Simulation summary

| Crystal | Space group | Case | Functional | Remark | Result | measured |
|---|---|---|---|---|---|---|
| 1T-S2Ta | P-3m1, trigonal | under 4 GPa | r2SCAN+rVV10 | - | V/N 18.1 Å3/atom | S2Ta (Fmm2) at ambient pressure: volume 35.06 Å³/atom (diffraction) |
| VW2NbS8 (vanadium tungsten niobium sulfide) | Pmm2, orthorhombic | +2% strain along [100], no Poisson relaxation | PBE | doubtful | largest atomic spin magnetic moment 1.179 μB | - |
| InGaAlSb3 (indium gallium aluminum antimonide) | P3m1, trigonal | +2.25% strain along [1-100], no Poisson relaxation | PBEsol | - | average distance from each atom to its closest neighbor 2.695 Å; minimum first-shell distance around Sb 2.669 Å; longest Sb bond length in the first coordination shell 2.824 Å | - |
| AgSrAs (silver strontium arsenide) | P42/mmc, tetragonal | - | PBE | - | theoretical band gap 0.38 eV | - |
| Hf2SiGe | Pmmm | - | LDA | - | V/N 17.2 Å3/atom | - |
| ZnHgSeTe | P3m1 | - | r2SCAN | - | lowest q = 0 optical phonon frequency ν_opt (minus sign if imaginary) 24.21 cm^-1 | - |
| alpha-PbO2-type SnO2 | Pbcn | +2% biaxial strain in the (010) plane | PBEsol | - | lowest q = 0 optical phonon frequency ν_opt (minus sign if imaginary) 131.6 cm^-1 | - |
| Ti2PtAg | P4/mmm | - | RPBE | doubtful | mean carrier speed at the Fermi energy 2.752 10⁵ m/s | - |